Simulation summary

HSE06, with r²SCAN's spin-orbit correction run on chalcopyrite CuAlTe2, light: 520, lifetime: 1, gap: HSE06, bands: semilocal finished: theoretical band gap in the cell = 2.06 eV; vs experimental value: band gap 2.06 eV
HSE06, with r²SCAN's spin-orbit correction and a shift set by hand run on InGa3N4 (Cm, monoclinic), light: 520, lifetime: 1, gap: HSE06, bands: semilocal, shift: -0.2 (remark: with an input set by hand) finished: theoretical band gap in the cell = 2.08 eV; vs experimental value: InGa3N4 (alloy, P63mc): band gap 2.55 eV (film, 105 nm, 295 K, optical transmission)
HSE06, with r²SCAN's spin-orbit correction run on SnGeSe2 (Pmc21, orthorhombic) finished: theoretical band gap in the cell = 1.01 eV
HSE06, with r²SCAN's spin-orbit correction and a shift set by hand run on TeS7 (P21/c), light: 450, lifetime: 1, gap: HSE06, bands: semilocal, shift: -0.08 (remark: with an input set by hand) finished: theoretical band gap in the cell = 2.41 eV
HSE06, with r²SCAN's spin-orbit correction run on HgBeTe2 (I-42d, tetragonal), light: 638, lifetime: 1, gap: HSE06, bands: semilocal finished: theoretical band gap in the cell = 1.61 eV
HSE06, with r²SCAN's spin-orbit correction run on Bi2Mg9Te6 (I213, cubic), light: 520, lifetime: 1, gap: HSE06, bands: semilocal finished: theoretical band gap in the cell = 1.75 eV
HSE06, with r²SCAN's spin-orbit correction run on CdZnSe2 (I-42d, tetragonal), light: lamp, lifetime: 1, gap: HSE06, bands: semilocal finished: theoretical band gap in the cell = 1.75 eV; vs experimental value: CdZnSe2 (alloy, F-43m): band gap 2.1 eV (experimental value quoted from Adachi's 2009 compilation)
HSE06, with r²SCAN's spin-orbit correction run on AgMgZnInTe4 (I-4, tetragonal), light: sun, lifetime: 1, gap: HSE06, bands: semilocal finished: theoretical band gap in the cell = 1.51 eV
HSE06, with r²SCAN's spin-orbit correction run on Zn8Se7S (F-43m, cubic), light: 520, lifetime: 1, gap: HSE06, bands: semilocal finished: theoretical band gap in the cell = 2.28 eV
HSE06, with r²SCAN's spin-orbit correction run on chalcopyrite CuAlSe2, light: 450, lifetime: 1, gap: HSE06, bands: semilocal finished: theoretical band gap in the cell = 2.31 eV; vs experimental value: band gap 2.67 eV (chalcopyrite)
HSE06, with r²SCAN's spin-orbit correction run on HgCd4S5 (I-4, tetragonal), light: lamp, lifetime: 1, gap: HSE06, bands: semilocal finished: theoretical band gap in the cell = 1.76 eV
HSE06, with r²SCAN's spin-orbit correction and a shift set by hand run on LiBaMgSbTe (Pnma, orthorhombic), light: 638, lifetime: 1, gap: HSE06, bands: semilocal, shift: 0.44 (remark: with an input set by hand) finished: theoretical band gap in the cell = 1.72 eV
HSE06, with r²SCAN's spin-orbit correction run on In3Te4Br (Cc) finished: theoretical band gap in the cell = 1.50 eV
HSE06, with r²SCAN's spin-orbit correction run on CuGa3P2S2 (P-4m2, tetragonal), light: 638, lifetime: 1, gap: HSE06, bands: semilocal finished: theoretical band gap in the cell = 1.90 eV
HSE06, with r²SCAN's spin-orbit correction run on CdSiAsP (I212121, orthorhombic), light: 638, lifetime: 1, gap: HSE06, bands: semilocal finished: theoretical band gap in the cell = 1.84 eV
HSE06, with r²SCAN's spin-orbit correction run on Pb5SnO8 (P2/m, monoclinic) finished: theoretical band gap in the cell = 1.66 eV
HSE06, with r²SCAN's spin-orbit correction run on Ag2MgSiTe4 (I-4), light: sun, lifetime: 1, gap: HSE06, bands: semilocal finished: theoretical band gap in the cell = 1.61 eV
HSE06, with r²SCAN's spin-orbit correction run on Zn2TeSe (R3m, rhombohedral) finished: theoretical band gap in the cell = 1.29 eV; vs experimental value: ZnSe0.5Te0.5 (alloy, F-43m): band gap 2.12 eV
HSE06, with r²SCAN's spin-orbit correction run on Cd2Zn3Se5 (I-4m2), light: lamp, lifetime: 1, gap: HSE06, bands: semilocal finished: theoretical band gap in the cell = 1.76 eV
HSE06, with r²SCAN's spin-orbit correction run on PbSn6GeS8 (R3, rhombohedral), light: lamp, lifetime: 1, gap: HSE06, bands: semilocal finished: theoretical band gap in the cell = 1.18 eV